At the DFT (LDA) level, antifluorite Na2Se [Fm-3m] shows a V/N of 24.6 Å³/atom. In the lab, it shows a volume of 26.31 Å³/atom (diffraction).
According to SevenNet-l3i5 (machine-learned potential), InAl2 [P-3m1, no. 164] (remark: doubtful: it relaxed to a cell whose proportions differ from the given one's by over 8%) has a V/N of 20.1 Å³/atom.
According to PET-OMAD-S (machine-learned potential), face-centered cubic Pt (at a pressure of 16 GPa) has a V/N of 14.2 Å³/atom. Experimentally, Pt (Fm-3m) at ambient pressure has a volume of 15.09 Å³/atom (diffraction).
At the DFT-r2SCAN level, CoAl [R-3m, no. 166] (spin polarization neglected) shows a V/N of 11.9 Å³/atom.
According to DFT-PBEsol, TaCd3 [Pm-3m] (+1% biaxial strain in the (001) plane) has a V/N of 18.9 Å³/atom.
At the DFT-r2SCAN level, Ga4P3Sb [Amm2, no. 38] shows a V/N of 22.2 Å³/atom.
At the GFN1-xTB (tight binding) level, Mo3ReS8 [Pmm2, no. 25] (under biaxial strain of +0.8% in the (010) plane) (remark: doubtful: it relaxed to a cell whose proportions differ from the given one's by over 8%) shows a V/N of 18.0 Å³/atom.
At the rev-vdW-DF2 level, InB3N2P2 [P3m1, no. 156] shows a V/N of 14.1 Å³/atom.
According to rev-vdW-DF2, PbWS2Te2 [P3m1, no. 156] has a V/N of 24.1 Å³/atom.
At the GFN1-xTB (tight binding) level, Ga3AlAs4 [P1] (Cm order with 42% unlike pairs) shows a V/N of 23.4 Å³/atom.
According to optB88-vdW, W2MoGeSi5 [Cm, no. 8] (uniaxial strain ∥ [001]: +3%) has a V/N of 14.4 Å³/atom.
According to PET-OMat-S (machine-learned potential), TiMoN2 [Pmm2, no. 25] (under biaxial strain of -1% in the (100) plane) has a V/N of 9.7 Å³/atom.